Calculated properties

| Crystal | Symmetry | Case | Functional | Calculated smallest direct gap [eV] | expt. |
|---|---|---|---|---|---|
| GaS | R-3m | under 4 GPa pressure | rSCAN | 2.263 | GaS (3-layer polytype, R-3m): band gap = 2.55 eV (film, room-temperature photoluminescence) |